DFT results

rhombohedral Ba2LaRuO6 (R-3), uniaxial [0001] strain of +1%
functional: GGA-PBEsol
remark: not the ground state
volume: 15.4 Å³ per atom
measured: unstrained Ba2LaRuO6 (P-1): volume 15.59 Å³/atom (diffraction)

SnC (R3m)
functional: r²SCAN+rVV10
volume: 16.0 Å³ per atom